Calculated properties

Q: What does HSE06 give for Rb2NiCr2Te4 (space group Fmmm, orthorhombic)?
A: The HSE06 mean altermagnetic band splitting is 0.165 eV.

Task: estimate the r2SCAN result for Cs2Co3FeTe4 (space group P1, triclinic).
Answer: magnetic moment 0.0 μB per atom

Task: estimate the r2SCAN result for LiPN2 (space group P41212, tetragonal).
Answer: cell volume per atom 9 Å^3/atom
In the lab, LiPN2 (I-42d) shows a volume of 9.31 Å³/atom (diffraction).

Q: What does PBEsol+DMFT at 600 K with J = 0.1 eV and a fixed double counting give for Pd2NiIn (space group Fm-3m, cubic) (j: 0.1, double counting: fixed, kelvin: 600)?
A: The minimum of the magnetic-ion character at the VBM and at the CBM (DMFT, 0 if gapless or if the gap is set by a wide band) is 0.00 %.

Q: What does r2SCAN give for HfCuAg2 (space group P4, tetragonal)?
A: The formation energy from the elements is 0.0 eV/atom.

Task: estimate the r2SCAN result for KSrRhNbO6 (space group Fdd2, orthorhombic).
Answer: maximum on-site magnetic moment 0.49 μ_B, spontaneous magnetization 0.09 T, absolute value of the spin polarization at EF 100 % and energy of the lowest non-ferromagnetic order relative to the ferromagnetic state 22 meV per magnetic atom

Q: What does r2SCAN give for B33 TiNi (space group Cmcm)?
A: The incompressibility is 168 GPa.
When TiNi (phase not stated) is measured, the bulk modulus is 140 GPa.

Task: estimate the r2SCAN result for Mn2VGe (space group Fm-3m, cubic).
Answer: maximum on-site magnetic moment 3.48 μ_B, spontaneous magnetization 1.03 T and absolute value of the spin polarization at EF 46 %

Q: What does r2SCAN give for MnNi2 (space group I4/mmm, tetragonal)?
A: The density is 8.43 g cm⁻³, the energy above the convex hull of competing phases is 110 meV atom⁻¹, the atomisation energy per atom is 4.30 eV/atom and the Fermi-level density of states is 0.83 per eV per atom.

Task: estimate the r2SCAN result for BaZnSbTe4 (space group C2/m, monoclinic).
Answer: magnetic moment 0.0 μB per atom

Q: What does r2SCAN give for the (210) surface of TiNiP (space group Pnma, orthorhombic) (NM calculation)?
A: The work function φ is 4.3 eV.

Task: estimate the r2SCAN result for CaFeC (space group P42/nnm, tetragonal).
Answer: computed Eg 0.0 eV

Task: estimate the a learned potential, on a structure that the potential relaxed and DFT didn't result for LaNbSe4 (space group C2/m, monoclinic).
Answer: volume of the MLFF-optimized structure without DFT optimization 25.80 Å^3/atom, MLIP formation energy (MLIP-relaxed structure, no DFT relaxation) -1.298 eV/atom and MLIP energy above competing phases (MLIP-relaxed structure, no DFT relaxation) 204 meV atom⁻¹

Q: What does r2SCAN give for RuAl2Si (space group I-4, tetragonal)?
A: The formation energy from the elements is -0.3 eV/atom.

Task: estimate the r²SCAN+rVV10 result for Ag2Hg2GeO5 (space group P-4, tetragonal).
Answer: cell volume per atom 15 Å^3/atom

Task: estimate the HSEsol result for CuMgMnGaO4 (space group I-4, tetragonal).
Answer: computed minimum direct band gap 1.17 eV, density 4.84 g cm⁻³ and energy above the convex hull of competing phases 158 meV atom⁻¹